Cu7Co2 (space group P-31m)
functional: SCAN+rVV10
electronic density of states near the Fermi level (within about 0.2 eV): 0.463 states/eV per atom
spin polarisation near the Fermi level: -37.75 %
maximum local spin moment: 1.832 μB

AlMgAg2Sc4 (space group R-3m)
functional: PET-OMat-S (machine-learned potential)
bulk modulus K: 68 GPa

MgK2GeS4 (space group I-42m)
functional: GGA-PBEsol
G_VRH: 15.72 GPa
VRH Young's modulus: 39.74 GPa
elastic modulus C11: 51.26 GPa
elastic modulus C12: 11.93 GPa
elastic modulus C13: 10.19 GPa

BiCuRb2Cs3Sb (space group R3m), under an applied pressure of 6 GPa
functional: HSE
ΔV/V: -22.57 %

AlLaPbS4 (space group P21/m)
functional: MS2
remark: doubtful: it includes the strain energy of another functional's geometry
formation energy per atom: -1.4 eV per atom

Ni3Fe4Pt (space group C2)
functional: HSE
magnetic moment: 1.9 Bohr magnetons per atom

Bi2TiHf3As2 (space group P-6m2)
functional: GGA-PBEsol
formation energy per atom: -0.7 eV per atom

stibnite Sb2S3 (space group Pnma), +1.5% biaxial strain in the (100) plane
functional: r2SCAN+D3(BJ)
V/N: 25 A^3/atom
observed: unstrained Sb2S3 (Pnma): volume = 24.36 Å³/atom (diffraction)